Calculated properties

Calculations on YScIrO6 (space group P-31c, trigonal) (temperature: 300 K) with r2SCAN meta-GGA yield a phonon thermal conductivity along the a axis of 7.5 W/m·K, a κ_lat (b axis) of 7.5 W/m·K and a lattice thermal conductivity along [001] of 5.7 W/m·K.
With r2SCAN meta-GGA, we obtain for K3LuV2O8 (space group P-3m1) (remark: has imaginary modes) a minimum phonon frequency (negative if imaginary) of -48 1/cm, a highest phonon frequency ω_max of 1011 1/cm and a zone-center wavenumber νLO of the highest longitudinal mode of 1011 1/cm.
Calculations on SrGeO3 (space group P212121, orthorhombic) with r2SCAN meta-GGA yield a refractive index na (E ∥ a) of 1.750, a nb of 1.745 and a refractive index nc (E ∥ c) of 1.736.
With r2SCAN meta-GGA, we obtain for Mg3B7O13F (space group R3c, rhombohedral) a Fröhlich coupling constant α for electrons of 2.34, a stabilisation energy of the electron polaron of 244 meV, an e⁻ polaron eff. mass of 1.2 m_e, a Fröhlich α (holes) of 5.87 and a mean LO phonon frequency ωLO of 101 meV.
With r2SCAN meta-GGA, we obtain for Ta2Ru3Sn2 (space group R3m, rhombohedral) an rms displacement of Ta along c at 298 K of 0.057 Å, a Ta RMS displacement ⊥ c at 298 K of 0.056 Å, an rms displacement of Ru along c at 298 K of 0.055 Å, a Ru RMS displacement ⊥ c at 298 K of 0.054 Å, an rms displacement of Sn along c at 298 K of 0.062 Å and a Sn RMS displacement ⊥ c at 298 K of 0.060 Å.
With r2SCAN meta-GGA, we obtain for InAl2Sb3 (space group Cc, monoclinic) a NLO coefficient d_powder of 91.7 pm/V, a largest second-harmonic generation d coefficient for all-parallel polarisations of 127 pm/V and a nonlinear optical Miller delta δM of 0.084 pm/V.
With HSE06+SOC, we obtain for conduction electrons in Ag2MgInF7 weberite a thermoelectric power at room temperature and a carrier density of 1e+18 cm⁻³ of -411 μV/K, a thermoelectric power at room temperature and a carrier density of 1e+19 cm⁻³ of -220 μV/K and a thermoelectric power at room temperature and a carrier density of 1e+20 cm⁻³ of -72 μV/K.
With r2SCAN meta-GGA, we obtain for BaSrZnN2 (space group I4mm, tetragonal) an rms displacement of N along c at 298 K of 0.099 Å and a N RMS displacement ⊥ c at 298 K of 0.125 Å.
With r2SCAN meta-GGA, we obtain for ScZr3Sb2 (space group I4mm, tetragonal) (temperature: 300 K) a median vg (heat carriers, lowest-κ direction) of 2.3 km/s and a median relaxation time τ of the heat carriers in the most thermally resistive direction of 41 ps.
Calculations on Sr2VO3(PO4) (space group Cm, monoclinic) with r2SCAN meta-GGA yield a highest LO frequency of the IR-active modes of 1132 1/cm.
Calculations on MgSnTeO6 (space group P-31c) (at 600 K) with r2SCAN meta-GGA yield a median velocity of phonons carrying heat along the best-conducting direction of 2.8 km/s and a median τ of heat-carrying phonons along the κ_max direction of 4.1 ps.
With r²SCAN+U, we obtain for LiVSi2O6 clinopyroxene (space group C2/c, monoclinic) a volume per atom of 10.4 Å³/atom. Measurements on it find a volume of 10.33 Å³/atom (293 K, diffraction).